Simulation summary

We ran HSE06 hybrid DFT on cubic trihafnium tetranitride and found that its a is 6.695 Å, its density is 13.09 g/cc, its average nearest-neighbour interatomic distance is 2.198 Å, its shortest bond length from Hf to its first coordination sphere is 2.198 Å and its maximum distance from Hf to its first-shell neighbors is 2.447 Å. When Hf3N4 (I-43d) is measured, a = 6.702 Å (powder) and the density is 13.06 g/cm³ (cubic (c-Hf3N4)). When tetragonal Al2GeO (space group I-42d, No. 122) is calculated with r2SCAN meta-GGA, the a is 4.882 Å, the lattice parameter c is 10.52 Å, the density is 3.776 g/cc and the average nearest-neighbour interatomic distance is 2.079 Å. We ran r2SCAN meta-GGA on rhombohedral Ga7N3As4 (space group R3m, No. 160) (under 4 GPa) and found that its a is 3.617 Å, its lattice parameter c is 62.59 Å, its density is 5.828 g/cc, its average nearest-neighbour interatomic distance is 2.136 Å, its shortest bond length from N to its first coordination sphere is 1.918 Å and its maximum distance from N to its first-shell neighbors is 2.152 Å. When perfluoromethane phase II (under 2 GPa) is calculated with HSE06+D3, the a is 8.120 Å, the lattice parameter b is 4.051 Å, the lattice parameter c is 7.874 Å, the density is 2.577 g/cc, the average nearest-neighbour interatomic distance is 1.324 Å and the shortest bond length from C to its first coordination sphere is 1.323 Å. In the lab, CF4 (C2/c) shows a = 8.435, b = 4.32, c = 8.48 Å (diffraction, on the paper's own axes). When hexagonal NiCoAs (space group P-62m, No. 189) is calculated with r2SCAN meta-GGA, the a is 6.031 Å, the lattice parameter c is 3.391 Å, the density is 8.982 g/cc, the average nearest-neighbour interatomic distance is 2.301 Å and the minimum nearest-neighbour distance for Ni is 2.261 Å. When orthorhombic In6PSb5 (space group Pmmm, No. 47) is calculated with DFT (PBEsol), the a is 3.543 Å, the lattice parameter b is 7.671 Å, the lattice parameter c is 11.03 Å, the density is 7.362 g/cc and the average nearest-neighbour interatomic distance is 3.108 Å. When tetragonal CoRuSi (space group P4/nmm, No. 129) (biaxially strained by -3% in the (001) plane) is calculated with DFT (PBEsol), the a is 3.403 Å, the lattice parameter c is 5.967 Å, the density is 9.039 g/cc, the average nearest-neighbour interatomic distance is 2.319 Å, the shortest bond length from Co to its first coordination sphere is 2.291 Å and the maximum distance from Co to its first-shell neighbors is 2.670 Å. When triclinic GaInZnSe3Te (space group P1, No. 1) (P1 ordering, 100% unlike pairs) is calculated with HSE06 hybrid DFT, the a is 5.894 Å, the lattice parameter b is 5.887 Å, the lattice parameter c is 6.906 Å, the density is 5.213 g/cc and the average nearest-neighbour interatomic distance is 2.489 Å. When tetragonal AgYSe2 (space group P-42_1m, No. 113) is calculated with DFT (PBEsol), the a is 6.623 Å, the lattice parameter c is 4.280 Å, the density is 6.274 g/cc and the average nearest-neighbour interatomic distance is 2.716 Å. In experiments on AgYSe2 (orthorhombic, AgErSe2 type, P212121), the density is 5.79 g/cm³ (X-ray density). We ran HSE06 hybrid DFT on Sr2SnO4 (space group P42/ncm) (-1% uniaxial strain along [001]) and found that its a is 5.804 Å, its lattice parameter c is 12.34 Å, its density is 5.717 g/cc, its average nearest-neighbour interatomic distance is 2.149 Å, its shortest bond length from Sn to its first coordination sphere is 2.040 Å and its maximum distance from Sn to its first-shell neighbors is 2.080 Å. When Mg2NiAl (space group P63/mmc) (+0.75% uniaxial strain along [1-100]) is calculated with r2SCAN meta-GGA, the a is 4.265 Å, the lattice parameter c is 8.505 Å, the density is 3.346 g/cc, the average nearest-neighbour interatomic distance is 2.636 Å, the shortest bond length from Ni to its first coordination sphere is 2.450 Å and the maximum distance from Ni to its first-shell neighbors is 2.469 Å. We ran HSE06+D3 on triclinic C6H16O14 (space group P-1, No. 2) (under 0.5 GPa) and found that its a is 6.071 Å, its lattice parameter b is 6.877 Å, its lattice parameter c is 7.183 Å, its density is 2.032 g/cc, its average nearest-neighbour interatomic distance is 1.049 Å and its shortest bond length from H to its first coordination sphere is 0.971 Å. We ran r2SCAN meta-GGA on MgSnSTe (space group P4/mmm) (at 2 GPa) and found that its a is 4.205 Å, its lattice parameter c is 5.653 Å, its density is 5.028 g/cc, its average nearest-neighbour interatomic distance is 2.827 Å and its avg. NN distance at the Mg site (6 neighbors) is 2.924 Å. We ran r2SCAN+D3(BJ) on triclinic C5H10N10O2 (space group P-1, No. 2) (remark: doubtful: two programs disagree under rVV10) and found that its a is 7.170 Å. When it is measured, a = 7.296, b = 7.97, c = 10.126 Å (single crystal, 100 K, single-crystal X-ray diffraction, on the paper's own axes). We ran DFT (PBEsol) on triclinic NiGeO2 (space group P1, No. 1) (under 2 GPa) and found that its a is 4.199 Å, its lattice parameter b is 4.849 Å, its lattice parameter c is 5.134 Å, its density is 6.460 g/cc, its average nearest-neighbour interatomic distance is 1.847 Å and its shortest bond length from O to its first coordination sphere is 1.806 Å. When monoclinic Hg5S3Se2 (space group Cm, No. 8) (uniaxial strain ε = +2.4% along [010]) is calculated with r2SCAN meta-GGA, the a is 14.15 Å, the lattice parameter b is 4.374 Å, the lattice parameter c is 10.41 Å, the density is 7.547 g/cc, the average nearest-neighbour interatomic distance is 2.593 Å and the shortest bond length from Hg to its first coordination sphere is 2.567 Å. When rhombohedral TiSiC2 (space group R3m, No. 160) (R3m ordering, 50% unlike pairs) is calculated with r2SCAN meta-GGA, the a is 3.184 Å, the lattice parameter c is 32.06 Å, the density is 3.540 g/cc and the average nearest-neighbour interatomic distance is 1.930 Å. We ran HSE06 hybrid DFT on SnSe (space group I4/m) (-0.8% biaxial strain in the (001) plane) and found that its a is 11.77 Å, its lattice parameter c is 3.934 Å, its density is 4.822 g/cc, its average nearest-neighbour interatomic distance is 2.704 Å, its shortest bond length from Se to its first coordination sphere is 2.704 Å and its maximum distance from Se to its first-shell neighbors is 3.244 Å. Measurements on unstrained SnSe (Pnma) find a density of 6.18 g/cm³ (theoretical (fully dense) density). When rhombohedral CdNa4As2 (space group R-3m, No. 166) (biaxially strained by -1.2% in the (0001) plane) is calculated with HSE06 hybrid DFT, the a is 5.074 Å, the lattice parameter c is 26.49 Å, the density is 2.987 g/cc, the average nearest-neighbour interatomic distance is 2.772 Å, the shortest bond length from As to its first coordination sphere is 2.492 Å and the maximum distance from As to its first-shell neighbors is 2.492 Å. When trigonal PbGe3C2 (space group P3m1, No. 156) (biaxially strained by -0.75% in the (11-20) plane) is calculated with r2SCAN meta-GGA, the a is 3.657 Å, the lattice parameter c is 9.111 Å, the density is 7.026 g/cc, the average nearest-neighbour interatomic distance is 2.053 Å, the shortest bond length from Ge to its first coordination sphere is 1.942 Å and the maximum distance from Ge to its first-shell neighbors is 2.200 Å. When tetragonal In3Co (space group P4_2/mnm, No. 136) is calculated with r2SCAN meta-GGA, the a is 6.811 Å, the lattice parameter c is 7.083 Å, the density is 8.154 g/cc, the average nearest-neighbour interatomic distance is 2.596 Å, the shortest bond length from In to its first coordination sphere is 2.584 Å and the maximum distance from In to its first-shell neighbors is 2.703 Å. In experiments on it, a = 6.829, c = 7.094 Å (diffraction). We ran HSE06 hybrid DFT on rhombohedral TiAl2MnO6 (space group R3, No. 146) (biaxially strained by -1% in the (0001) plane) (remark: not the ground state) and found that its a is 4.919 Å, its lattice parameter c is 13.39 Å, its density is 4.488 g/cc, its average nearest-neighbour interatomic distance is 1.887 Å, its shortest bond length from O to its first coordination sphere is 1.838 Å and its maximum distance from O to its first-shell neighbors is 2.297 Å. We ran r2SCAN meta-GGA on monoclinic GaB4AsSb4 (space group Cm, No. 8) (biaxially strained by -3.6% in the (001) plane) and found that its a is 12.02 Å, its lattice parameter b is 3.624 Å, its lattice parameter c is 9.335 Å, its density is 6.208 g/cc, its average nearest-neighbour interatomic distance is 2.208 Å and its shortest bond length from As to its first coordination sphere is 2.063 Å. We ran HSE06 hybrid DFT on Sc3InGa2Al4N10 (space group C2) and found that its a is 4.586 Å, its lattice parameter b is 23.19 Å, its lattice parameter c is 4.585 Å, its density is 4.339 g/cc, its average nearest-neighbour interatomic distance is 1.970 Å and its lattice angle β of the conventional cell is 90.05 deg. We ran HSE06 hybrid DFT on hexagonal strontium monoxide (SrO) (space group P6_3/mmc, No. 194) (biaxially strained by -1% in the (11-20) plane) and found that its a is 3.532 Å, its lattice parameter c is 6.145 Å, its density is 5.142 g/cc, its average nearest-neighbour interatomic distance is 2.547 Å, its shortest bond length from Sr to its first coordination sphere is 2.547 Å and its maximum distance from Sr to its first-shell neighbors is 2.566 Å. In the lab, unstrained SrO (Fm-3m) shows a density of 5.02 g/cm³. When orthorhombic Ni4Pd3 (space group Imm2, No. 44) (nonmagnetic calculation) is calculated with DFT (PBEsol), the a is 2.656 Å, the lattice parameter b is 3.427 Å, the lattice parameter c is 18.85 Å, the density is 10.72 g/cc and the average nearest-neighbour interatomic distance is 2.496 Å. When monoclinic V2PtSe6 (space group C2/m, No. 12) (nonmagnetic calculation) is calculated with r2SCAN+D3(BJ), the a is 12.95 Å, the lattice parameter b is 3.450 Å, the lattice parameter c is 8.348 Å, the density is 7.085 g/cc and the average nearest-neighbour interatomic distance is 2.466 Å. We ran r2SCAN meta-GGA on BaTiBi2 (space group Cmcm) and found that its a is 4.983 Å, its lattice parameter b is 19.36 Å, its lattice parameter c is 5.629 Å, its density is 7.379 g/cc and its average nearest-neighbour interatomic distance is 2.967 Å. When orthorhombic InAu3 (space group Pmmn, No. 59) (biaxially strained by +0.75% in the (001) plane) is calculated with r2SCAN meta-GGA, the a is 4.733 Å, the lattice parameter b is 6.070 Å, the lattice parameter c is 5.160 Å, the density is 15.81 g/cc, the average nearest-neighbour interatomic distance is 2.923 Å and the shortest bond length from In to its first coordination sphere is 2.926 Å. Measurements on InAu3 (Pmmn) find a = 4.746, b = 5.864, c = 5.168 Å (X-ray diffraction, on the paper's own axes). When rhombohedral FeK2Se2O6 (space group R-3m, No. 166) is calculated with DFT (PBEsol), the a is 5.553 Å, the lattice parameter c is 18.35 Å, the density is 3.945 g/cc and the average nearest-neighbour interatomic distance is 1.941 Å. We ran r2SCAN meta-GGA on tetragonal TiNb8 (space group I4/mmm, No. 139) and found that its a is 9.884 Å, its lattice parameter c is 3.298 Å, its density is 8.156 g/cc, its average nearest-neighbour interatomic distance is 2.841 Å, its shortest bond length from Ti to its first coordination sphere is 2.862 Å and its maximum distance from Ti to its first-shell neighbors is 2.862 Å. We ran r2SCAN meta-GGA on V8Ni (space group I4/mmm) and found that its a is 8.745 Å, its lattice parameter c is 3.031 Å, its density is 6.680 g/cc and its average nearest-neighbour interatomic distance is 2.546 Å.